Benchmark for C2H6O6S2Zn (Cc)

Volume. Calculations give 10.11 Å³/atom with r2SCAN+rVV10. In the lab it is 10.58 Å³/atom (295 K, diffraction).